Formula, Space group, System, Functional, Remark, Result, experiment
ReAlPb, I4mm, -, WC, -, isotropic shear modulus μ (Hill approximation) 93.30 GPa; E_Hill 228.2 GPa; stiffness matrix element C11 266.6 GPa; stiffness matrix element C12 106.0 GPa; stiffness matrix element C13 85.62 GPa; stiffness matrix element C33 178.9 GPa, -
VW2, C2/m, -, DFT-PBEsol, -, bulk modulus 282 GPa, -
TaVNbRu, P4mm, in the TaVMoRu lattice, DFT-HSE06, -, lowest zone-centre optic mode frequency (negative when imaginary) 146.5 cm^-1, -
TiNiGe, Pnma, -, vdW-DF3-opt2, -, computed energy band gap 0.00 eV, -
Al6PAs2Sb3, P3m1, -, DFT-r2SCAN, -, volume per atom 25.6 Å^3/atom, -
Ag2ZnSnS2Te2, Fmm2, -, DFT-HSE06, doubtful: the gap is so narrow that the bands may be inverted, electron effective mass 0.11 m_0, -
Na2LiSbSe4, I-4, -, DFT-PBEsol, doubtful: it relaxed to a cell whose proportions differ from the given one's by over 8%, volume per atom 26.6 Å^3/atom, -
VRuIr2O8, Immm, -, revTPSS, -, N(E) within ~0.4 eV of E_F 0.529 states/eV per atom; spin polarization P close to the Fermi level 14.50 %; highest spin moment of any atom 0.857 μ_B, -
ZrFeIrIn, F-43m, -, RPA@r²SCAN, -, ΔE_f -0.43 eV/atom, -
BaPdZn2Si, I4mm, "[110], [001] shear strain component = +1.5%", SevenNet-l3i5 (machine-learned potential), -, lowest zone-centre optic mode frequency (negative when imaginary) 63.03 cm^-1, -
K5AuAs2, R-3m, -, DFT-HSE06, -, computed energy band gap 1.34 eV, -
geikielite (MgTiO3), -, -, DFT-r2SCAN, -, volume per atom 10.2 Å^3/atom, volume 10.25 Å³/atom (diffraction)
In5GaP6, P-4m2, -, DFT-PBEsol, -, electron effective mass 0.06 m_0, -
ordered Mg0.5Cd0.5Te, P-4m2, -, PBEsol on HSE06 bands with spin–orbit coupling, -, "isotropically averaged electron mobility μ_e at 300 K 550.4 cm2/V·s; 300 K electron mobility parallel to the basal plane 558.4 cm2/V·s; c-axis electron mobility μ_n (300 K) 534.5 cm2/V·s; isotropically averaged hole mobility (T = 300 K) 48.45 cm2/V·s; basal-plane hole mobility at 300 K 49.31 cm2/V·s; μ_h,c (300 K) 46.71 cm2/V·s", -
KCd2InTe2Se2, Fmm2, -, MS1, -, reciprocal of the direction-averaged inverse hole effective mass 0.461 m_0, -
SnGe5, P3m1, at 3 GPa, DFT-PBEsol, -, lowest zone-centre optic mode frequency (negative when imaginary) 40.89 cm^-1, -
CoO, Cmc21, -, DFT-r2SCAN, doubtful: it relaxed to a cell whose proportions differ from the given one's by over 8%, volume per atom 11.5 Å^3/atom, CoO (Fm-3m): volume 9.65 Å³/atom (diffraction)
wurtzite InP, P63mc, -, DFT-HSE06, -, computed E_g^dir 1.474 eV, "InP (P63mc): band gap 1.42 eV (nanostructure, 300 K, photoluminescence)"
Pb7Si3C4, R3m, -, rev-vdW-DF2, -, volume per atom 23.5 Å^3/atom, -
PdAl4Si, P4/mmm, -, PET-OMat-S (machine-learned potential), -, stiffness matrix element C44 41.43 GPa; Poisson's ratio from the Hill-averaged bulk and shear moduli 0.364; longitudinal acoustic velocity (polycrystalline average) 5.782 km s⁻¹; polycrystalline transverse sound velocity 2.670 km s⁻¹; θ_D^el 343.4 K, -
BeHgS2, P-4m2, -, vdW-DF3-opt2, -, electron effective mass 0.15 m_0, -
Ba2FeWO6, Fm-3m, -, LAK, -, total magnetic moment per atom 0.40 μB per atom, -
NiSe, P42/mmc, -, PBEsol+DMFT, -, maximum long-time d-shell magnetic moment in the paramagnetic phase 0.174 μ_B; largest instantaneous d-shell magnetic moment 0.967 μ_B; quasiparticle mass renormalization 1.596, -
ordered AgGaS1.5Te0.5, C2, -0.75% biaxial strain parallel to (010), DFT-HSE06, -, "computed E_g^dir 1.909 eV; elastic strain energy 0.577 meV/atom; average in-plane normal stress (+ tensile, − compressive) -0.528 GPa", -